Pb₆S₅Se (P-3m1), (10-10)-oriented surface, 10.9-Å-thick slab
functional: HSE06
ionization potential (IP): 5.1 eV

MgCl2, sheet
functional: PW91
ionization potential (IP): 8.3 eV

SnS₂ (I-42d), (110)-oriented surface, 7.6-Å-thick slab
functional: LDA
ionization potential (IP): 6.4 eV
observed: SnS2 (P-3m1): ionisation energy 6.44 eV (single crystal, 300 K, slight surface contamination, possible band bending, XPS)

hexagonal La₂O₃, (11-20)-oriented surface, 9.8-Å-thick slab
functional: r2SCAN
ionization potential (IP): 4.0 eV

anosovite-type Ta₃N₅, (001)-oriented surface, 5.1-Å-thick slab
functional: PBEsol
ionization potential (IP): 5.2 eV
observed: Ta3N5 (orthorhombic, Cmcm): ionisation energy 6.2 eV (nanostructure, UPS)

CuGaSeTe (Cc), (010)-oriented surface, 12.3-Å-thick slab
functional: PBE
ionization potential (IP): 4.8 eV

Bi₂O₂Se (I4/mmm), (101)-oriented surface, 11.1-Å-thick slab
functional: HSE06@PBE
ionization potential (IP): 5.1 eV
observed: Bi2O2Se (I4/mmm): ionisation energy 5.1 eV (n-type, valence band level)

Ba₂PdO₃ (Immm), (100)-oriented surface, 3.9-Å-thick slab
functional: PBE
ionization potential (IP): 1.7 eV

BPC₂ (P222₁), (110)-oriented surface, 5.7-Å-thick slab
functional: PBEsol
ionization potential (IP): 4.8 eV

ZrSnS4 (C2/m), sheet, 1 layer
functional: LDA
ionization potential (IP): 6.5 eV

β-V₂O₅, two-dimensional structure, number of layers: 2
functional: PBE+D3(BJ)
ionization potential (IP): 8.7 eV

InAlN2 (P3m1), (11-20) surface, 9.9 Å film
functional: PBE
ionization potential (IP): 5.3 eV

MgZnO2 (P3m1), (11-20) surface, 6.5 Å film
functional: PBE0@PBE
ionization potential (IP): 7.7 eV

ordered Ge₀.₅SiSn₀.₅C (I-4m2), (100)-oriented surface, 3.5-Å-thick slab
functional: r2SCAN
ionization potential (IP): 4.1 eV

CdI2-type HfS₂, two-dimensional structure, number of layers: 3
functional: HSE06@PBE
ionization potential (IP): 6.9 eV

InSb, (10-10) film, about 12 Å thick
functional: r2SCAN
ionization potential (IP): 4.7 eV

Ga5P2As3 (R3m), (11-20) surface, 6.0 Å film
functional: LDA
ionization potential (IP): 5.3 eV

InGaAlAs₃ (P3m1), (11-20)-oriented surface, 8.2-Å-thick slab
functional: PBE
ionization potential (IP): 5.0 eV

BaSb2O6 (P-31m), (11-20) surface, 8.1 Å film
functional: PBE
ionization potential (IP): 6.9 eV

BiSbTe₃, point defect Bi(Sb) (q = 0) in a sheet, 20-atom simulation cell
functional: r2SCAN
ionization potential (IP): 5.4 eV

romarchite (SnO), two-dimensional structure, 1-layer slab
functional: PBE+D3(BJ)
ionization potential (IP): 5.4 eV
observed: SnO (P4/nmm): ionisation energy 4.65 eV (film, p-type, measured in air, photoelectron spectroscopy in air)

w-BN, (10-10)-oriented surface, 4.4-Å-thick slab
functional: PBEsol
ionization potential (IP): 5.8 eV

rhombohedral Al4C3 (R-3m), (11-20) surface, 8.3 Å film
functional: PBEsol
ionization potential (IP): 4.8 eV

wurtzite SiC, (11-20)-oriented surface, d_slab = 9.3 Å, hydrogen termination
functional: r2SCAN+D3(BJ)
ionization potential (IP): 5.3 eV

theta-Al₂O₃, (100)-oriented surface, 11.5-Å-thick slab
functional: PBEsol
ionization potential (IP): 7.0 eV

rutile-type SiO₂, (110)-oriented surface, 8.9-Å-thick slab
functional: r2SCAN
ionization potential (IP): 8.1 eV
observed: SiO2 (amorphous): ionisation energy 9.4 eV

beta-NaAlO₂, (010)-oriented surface, 7.1-Å-thick slab
functional: AM05
ionization potential (IP): 5.6 eV

ordered Cs₀.₅Li₀.₅Br (P4/nmm), (100)-oriented surface, 10.5-Å-thick slab
functional: HSE06@PBE
ionization potential (IP): 6.9 eV

SnO₂, film with its surfaces parallel to the (100) planes, with a thickness of about 12 Å
functional: r2SCAN
ionization potential (IP): 8.5 eV

Ga₂S₃ (Imm2), (100)-oriented surface, 9.1-Å-thick slab
functional: PW91
ionization potential (IP): 6.0 eV

MoW₂S₆, point defect S(Mo) (q = 0) in a sheet, 36-atom simulation cell
functional: PBE
ionization potential (IP): 5.2 eV

GeBi₂Te₄ (R3m), two-dimensional structure, 1-layer slab
functional: HSE06
remark: doubtful
ionization potential (IP): 5.5 eV